Calculated properties

Within DFT-HSE06, Al₃BN₂P₂ (space group P-4m2, tetragonal) is found to have a calculated band gap of 1.1 eV.

Within DFT-HSE06, NaAlSiO₄ (space group I-4, tetragonal) is found to have a calculated band gap of 6.7 eV.

Within SCAN+rVV10, SnMoS₂Se₂ (space group P-6m2, hexagonal) (remark: doubtful: the gap is so narrow that the bands may be crossed or inverted) is found to have a calculated band gap of 0.1 eV.

Within optB86b-vdW, NiCuTe (space group F-43m, cubic) (-2% isotropic strain within the (001) plane) is found to have a calculated band gap of 0.0 eV.

Ag₂BiGaSe₄ (space group I-4, tetragonal) was studied in DFT-HSE06, where its calculated band gap equals 1.7 eV.

Within DFT-HSE06, CaHg (space group Cmcm) (on the lattice of CaZn) is found to have a calculated band gap of 0.0 eV. In experiments on unstrained CaHg (B2 (CsCl type), Pm-3m), the band gap is 0 eV (a metal, no gap).

Within evGW@r2SCAN, LaYO3 (space group P-3m1) (at 2.5 GPa) is found to have a calculated band gap of 6.2 eV.

Within DFT-HSE06, Cu₂InGaTe₄ (space group I-42m, tetragonal) is found to have a calculated band gap of 0.8 eV. When Cu2InGaTe4 (alloy, I-42d) is measured, the band gap is 1.27 eV (film, optical absorption).